Computed values

We ran PET-OMAD-S (machine-learned potential) on cubic WRu2Li (Fm-3m) and found that its ΔEf is -0.06 eV per atom. Experimentally, unstrained MnCo2Ge (Fm-3m) has a saturation moment per atom of 1.278 μB (saturation magnetisation). When cubic MnCo2Ge (Fm-3m) (ε_biax = -3% in the (001) plane) is calculated with r²SCAN+rVV10, the net magnetic moment μ is 1.25 μ_B/atom. We ran PET-OMat-S (machine-learned potential) on monoclinic Mn3FeB4 (Pm) and found that its Hill shear modulus is 163.4 GPa, its Hill Young's modulus EH is 397.8 GPa, its Hill-averaged Poisson ratio is 0.217, its polycrystalline P-wave velocity is 8.276 km s⁻¹, its isotropic aggregate VS is 4.974 km s⁻¹ and its θD from the mean sound velocity is 809.2 K. When orthorhombic KNO2 (Amm2) is calculated with PBEsol, the lowest zone-center optical phonon frequency (negative if imaginary) is -40.89 1/cm. When rhombohedral LiCrSe2 (R3m) is calculated with PBEsol, the effective mass of electrons is 0.62 m_0. When tetragonal MnCdTe2 (P-4m2) is calculated with HSE06, the calculated density is 5.157 g/cm³, the average nearest-neighbour interatomic distance is 2.789 Å, the mean bond length at the Cd site for 4-fold coordination is 2.841 Å and the mean bond length at the Mn site for 4-fold coordination is 2.772 Å. When LiBa2TiO6 (Fm-3m) is calculated with SOGGA (remark: doubtful: a missing or small moment may come from starting with too little spin, or none), the mean density of states in a window of roughly ±0.2 eV centred on EF is 1.271 states/eV per atom and the maximum spin magnetic moment on a single atom is 0.000 μ_B. When rhombohedral Zn3Al2S5Se (R3) (under biaxial strain of -1.5% in the (0001) plane, other dimensions fixed) is calculated with r2SCAN, the lowest zone-center optical phonon frequency (negative if imaginary) is 78.56 1/cm, the average high-frequency dielectric constant is 5.142, the static refractive index n(0) averaged over directions is 2.268 and the linear birefringence (e-ray index minus o-ray index) is 0.027. We ran GW (G0W0 from PBEsol) on monoclinic Ba2Nb2O7 (C2/m) (uniaxial [010] strain of -3%) and found that its calculated Eg (direct) is 5.731 eV. When orthorhombic Sr3PbO4 (Amm2) is calculated with LDA, the lowest zone-center optical phonon frequency (negative if imaginary) is -50.61 1/cm. We ran MACE-MPA-0+D3(BJ) (machine-learned potential) on rhombohedral TlGaSSe (R3m) and found that its c44 is 12.46 GPa and its Hill-averaged Poisson ratio is 0.273. When monoclinic Ag2Pb2S3 (C2/m) is calculated with PET-OMAD-S (machine-learned potential) (remark: without LO-TO splitting), the maximum zone-center phonon frequency (no LO-TO splitting) is 272 1/cm. We ran mBEEF on η-Ti3N2 (R-3m) (at 20 GPa) and found that its mean density of states in a window of roughly ±0.2 eV centred on EF is 0.342 states/eV per atom. When orthorhombic Al2B4N3P3 (C222) (uniaxial [100] strain of +1.5%) is calculated with PBEsol, the E_strained − E_unstrained is 2.411 meV/atom and the uniaxial normal stress (compression negative) is 5.222 GPa. In the lab, In0.75Ga0.25As (alloy, F-43m) shows a band gap of 0.57 eV (12 K, band-to-band photoluminescence peak). We ran HSEsol+SOC on famatinite-type In3GaAs4 (I-42m) and found that its calculated bandgap is 0.28 eV. We ran HISS on CoSb2-type IrN2 (ε_biax = -1.2% in the (010) plane) and found that its atomic volume is 8.7 A^3/atom.